Calculated properties

Compound  Symmetry  Case  Method  Remark  Result  expt.
Na5NiSO2  P4/mmm  neutral Ni vacancy, supercell of 36 atoms  DFT (PBEsol)  doubtful  density of states within about 0.4 eV of the Fermi level 0.358 states/eV per atom; spin polarisation near the Fermi level -66.42 %  -
MgZn2Te3  P3m1  (11-20) surface, 6.5 Å thick  DFT (PBEsol)  -  electron affinity 3.68 eV  -
Ag3Sn  Pmmn  (100) surface, 7.2 Å film  PW91  -  work function 4.27 eV  -
HfZr2N3  Cm  neutral N vacancy (site 6 of 6), supercell of 36 atoms  r2SCAN meta-GGA  -  density of states within about 0.4 eV of the Fermi level 0.270 states/eV per atom  -
La2NiZnO6  R-3  neutral Ni-on-Zn antisite, 40-atom cell, from the pure elements  DFT (PBE)  doubtful: it includes the strain energy of another functional's geometry  formation energy 0.69 eV  -
Mg2Cd4Zn4TeS9  Cm  dopants close together  DFT-LDA  doubtful: it includes the strain energy of another functional's geometry  interaction energy of the pair (negative for attraction) -1.010 eV  -
ZrTiO4  Pmn21  -  DFT (PBEsol)  -  volume 18.8 Å³ per atom  -
PtSSe  P3m1  neutral interstitial H atom, supercell of 24 atoms  DFT (PBE)  doubtful  net spin moment of the cell 0.000 μB; largest spin moment on one atom 0.000 μB  -
BiVSe4  P2/m  -  DFT-LDA  -  calculated band gap 0.00 eV  -
Mn2AuAl  Pmmm  (110) surface, 9.0 Å thick  DFT (PBE)  -  work function 4.55 eV  -
monoclinic HfO2  -  (010) surface, 5.2 Å thick  DFT (PBEsol)  -  surface energy 2.69 J/m²  -
WMoTe4  -  Ta substituting for Mo in a sheet, 25% Ta  DFT (PBEsol)  -  work function 4.72 eV  -
BN  P-6m2  -  r2SCAN+rVV10  -  lattice constant a 2.502 Å; lattice constant c 6.454 Å  a = 2.504, c = 6.674 Å (α-BN, graphite type)
Li2PdH4  I4/mmm  (101) surface, 11.0 Å thick  DFT (PBEsol)  -  ionization energy 5.62 eV  -
chalcopyrite ZnSnP2  I-42d  -  MACE-MPA-0+D3(BJ) (machine-learned potential)  -  formation energy -0.17 eV per atom  formation enthalpy -86.6 kJ/mol
CdSnS3  R-3  (11-20) surface, 13.2 Å thick  DFT (PBEsol)  -  calculated smallest direct gap 0.834 eV  -
NaTl  Fd-3m  (001) surface, 11.2 Å thick  PBE+D3(BJ)  -  work function 2.94 eV  -
Cs2PbSnBr6  P4/mmm  -  DFT (PBE)  -  calculated band gap 1.14 eV  -
Ta2W2Se7Te  P1  Cl substituting for Se (site 6 of 7), 1 in 14  LAK  doubtful  density of states within about 0.4 eV of the Fermi level 0.363 states/eV per atom  -
LaNiSnH2  P63/mmc  (11-20) surface, 4.4 Å thick  DFT (PBE)  -  work function 3.94 eV  -
Ga2Al2N2AsP  P2  Sb-for-P substitution, 1-in-4 replacement  r2SCAN meta-GGA  -  substitution energy 2.27 eV  -
Ag2Co2AlGaO6  Pmm2  -  r2SCAN meta-GGA  not the ground state; doubtful: it includes the strain energy of another functional's geometry  formation energy -1.38 eV per atom  -
Na2Sr2CS  P-6  neutral Na vacancy (6-fold site), supercell of 36 atoms  DFT (PBEsol)  -  mean outward shift of the defect site's first shell of neighbours 0.014 Å; largest shift of a host atom 0.303 Å  -
KI  -  (001) film, about 11 Å thick, with Rb for the outermost K  DFT (PBEsol)  -  ionization energy 5.53 eV  -
TiTaSi4  Amm2  (010) surface, 7.1 Å thick  DFT (PBEsol)  -  density of states within about 0.2 eV of the Fermi level 0.454 states/eV per atom  -
3R-MoTe2  R3m  freestanding sheet, 4-layer  DFT-LDA  -  cleavage energy 0.24 J/m²  -
Rb2ClBr  P4/mmm  (110) surface, 5.8 Å thick  PBE0@PBE  -  electron affinity 0.98 eV  -
CdCl2  R-3m  -  PET-OMAD-S+D3(BJ) (machine-learned potential)  -  volume 23.4 Å³ per atom  volume 24.94 Å³/atom (diffraction)
CuSnO2  P4mm  -  PBE+D3(BJ)  -  volume 15.6 Å³ per atom  -
ZrO2  Pca21  (100) surface, 10.5 Å thick  DFT (PBEsol)  -  distance between the film's outermost nuclei 9.764 Å  -
HfZrTiN3  P3m1  neutral N vacancy (next to 3 Ti and 3 Zr), 24-atom cell, from the pure elements  r2SCAN meta-GGA  -  formation energy 3.38 eV  -
zinc-blende InSb  -  (110) surface, 7.0 Å thick  revTPSS  -  ionization energy 4.63 eV  ionisation energy 4.77 eV (single crystal, (110) face, photoelectric threshold)